Calculated properties

| crystal | symmetry | functional | result | measured |
|---|---|---|---|---|
| AsSe2 | C2 | HSE06 hybrid DFT | calculated least direct gap 1.87 eV | - |
| CaBi4O9 | P2/c | HSE06 hybrid DFT | calculated least direct gap 2.38 eV | - |
| Sr2PCl | R-3m | HSE06 hybrid DFT | calculated least direct gap 2.32 eV | - |
| LaBiO4 | C2/c | HSE06 hybrid DFT | calculated least direct gap 2.47 eV; calculated band gap with spin-orbit coupling 2.49 eV | - |
| Cs2NaSbCl6 double perovskite | - | HSE06 hybrid DFT | calculated least direct gap 4.07 eV | - |
| luzonite Ga3AlAs4 | P-43m | HSE06 hybrid DFT | calculated least direct gap 1.61 eV; calculated band gap with spin-orbit coupling 1.50 eV; density 4.85 g/cm³; energy above competing phases 3 meV/atom | Ga0.75Al0.25As (alloy, F-43m): band gap = 1.81 eV (film, 300 K, direct, reflectivity) |
| BaZnGaF7 | P2_1/c | r2SCAN0 | calculated least direct gap 8.80 eV; density 5.21 g/cm³; energy above competing phases -4 meV/atom | - |
| Mg2HgTe3 | Cc | HSE06 hybrid DFT | calculated least direct gap 2.07 eV | - |
| Ba2ZnO3 | C2/c | HSE06 hybrid DFT | calculated least direct gap 4.42 eV; calculated band gap with spin-orbit coupling 4.41 eV | - |
| Sr3TaAs3O | Pnma | HSE06 hybrid DFT | calculated least direct gap 1.91 eV; density 5.07 g/cm³; energy above competing phases -65 meV/atom | - |
| matlockite-type BiOI | - | HSE06+D3 | calculated least direct gap 2.60 eV; calculated band gap with spin-orbit coupling 1.96 eV; density 8.39 g/cm³; energy above competing phases -55 meV/atom | smallest direct gap = 1.94 eV (298 K, optical absorption), band gap = 1.9 eV (tetragonal, powder, UV-vis diffuse reflectance), density = 7.922 g/cm³ |
| BaGaGe2As3 | Pnma | HSE06 hybrid DFT | calculated least direct gap 1.01 eV | - |
| CuBeGaSe3 | Cm | HSE06 hybrid DFT | calculated least direct gap 1.85 eV | - |
| alpha-BaZn2As2 | Pnma | HSE06 hybrid DFT | calculated least direct gap 0.78 eV | - |
| InAl2N3 | Cmc2_1 | r2SCANh | calculated least direct gap 2.69 eV; calculated band gap with spin-orbit coupling 2.69 eV; density 4.93 g/cm³; energy above competing phases 72 meV/atom | - |
| InSb3S6 | R3m | HSE06+D3 | calculated least direct gap 0.82 eV; density 4.93 g/cm³; energy above competing phases 72 meV/atom | - |